DFT results

Crystal, Space group, System, Functional, Remark, Result, expt.
Zn₂Fe₂Nb₂O₉, #9, -, r²SCAN, -, net magnetization 0.53 μB/atom, -
ordered Hf₀.₅Ti₀.₅S₂, #164, +1.2% uniaxial strain along [0001], optB88-vdW, -, average volume per atom 21.1 Å^3/atom, -
purple plague (AuAl₂), #225, -, revPBE+D3(BJ), -, density of states N(E) averaged over approximately EF ± 0.2 eV 0.298 states/eV per atom; average vF 10.88 10⁵ m/s, -
Ta₅Nb, #10, -1.2% uniaxial strain along [001], GGA-PBEsol, -, calculated band gap 0.00 eV, -
Hg2Zn2S3Se, P3m1, -, Stillinger-Weber (force field), -, average volume per atom 23.0 Å^3/atom, -
BAs, #194, +3% biaxial strain in the (0001) plane, LDA, without LO-TO splitting, highest-frequency Γ mode without LO–TO splitting 753 1/cm, "unstrained BAs (zinc blende, F-43m): highest zone-centre phonon = 698 cm⁻¹ (single crystal, 294 K, Raman spectroscopy)"
Zn₄VN₄, #215, -, GGA-PBEsol, -, density of states N(E) averaged over approximately EF ± 0.2 eV 0.371 states/eV per atom; degree of spin polarisation around EF 69.54 %; highest spin moment of any atom 0.845 Bohr magnetons, -
Mo4S7Se, Cm, +0.8% biaxial strain in the (100) plane, r2SCAN+D3(BJ), -, longest Se bond length in the first coordination shell 2.526 angstrom; strain perpendicular to the (100) plane -0.299 %, -
Ti₅Al₂C₃ MAX phase, -, -1.5% biaxial strain in the (0001) plane, r²SCAN, -, lattice constant a 3.021 angstrom; c-axis lattice parameter 48.81 angstrom; D_calc 4.253 g/cm³; average distance from each atom to its closest neighbor 2.244 angstrom; shortest center-to-vertex distance in the Ti coordination polyhedron 2.059 angstrom; longest Ti bond length in the first coordination shell 2.176 angstrom, "unstrained Ti5Al2C3 (R-3m): a = 3.064, c = 48.23 Å (powder, X-ray diffraction)"
SrGeTeS₆, #149, -, r²SCAN, -, formation energy -0.47 eV per atom, -
PtPd₃Ge₂Si₂, #6, -, r²SCAN, -, density of states N(E) averaged over approximately EF ± 0.2 eV 0.235 states/eV per atom, -
MgZnSc₄O₈, #216, -1.2% uniaxial strain along [001], SevenNet-l3i5 (machine-learned potential), -, average volume per atom 12.2 Å^3/atom, -